| compound | symmetry | functional | cell volume per atom [Å³ per atom] | measured |
|---|---|---|---|---|
| intermetallic SrHg2Tl | Fm-3m | r²SCAN | 27.8 | - |
| Rb2NaBa2BiI4 | P2/m | r²SCAN | 48.4 | - |
| B5C2 | C2 | r²SCAN | 6.8 | - |
| C6H2O2NBr3 | C2/c | r²SCAN+D4 | 15.8 | volume = 16.36 Å³/atom (297 K, diffraction) |
| iron nickel arsenide (Fe3Ni4As4) | C2/m | r²SCAN | 13.9 | - |
| chromium iron boride (Cr3FeB2) | Fdd2 | GGA-PBE | 9.2 | - |
| calcium molybdenum oxide (Ca3MoO5) | P1 | r²SCAN+U | 14.0 | - |
| monoclinic Na3YCl6 | - | r²SCAN | 25.0 | volume = 25.23 Å³/atom (293 K, diffraction) |
| cesium potassium selenide (CsKSe) | Pnma | HSE | 39.3 | - |
| zirconium iridium boride (ZrIrB) | P-62m | r²SCAN | 13.6 | - |
| perovskite KTaO3 | - | r²SCANh | 12.6 | volume = 12.69 Å³/atom (298 K, diffraction) |
| Ba3MgTiSiO8 | Cm | r²SCANh | 14.8 | - |
| BiVI5Br | P1 | r²SCAN+rVV10 | 38.0 | - |
| iron rhodium nitride (Fe5RhN4) | P-4m2 | r²SCAN | 11.3 | - |
| RuPS | P21/c | GGA-PBE | 15.2 | - |
| ferropseudobrookite (FeTi2O5) | - | r²SCAN | 11.4 | volume = 11.62 Å³/atom (diffraction) |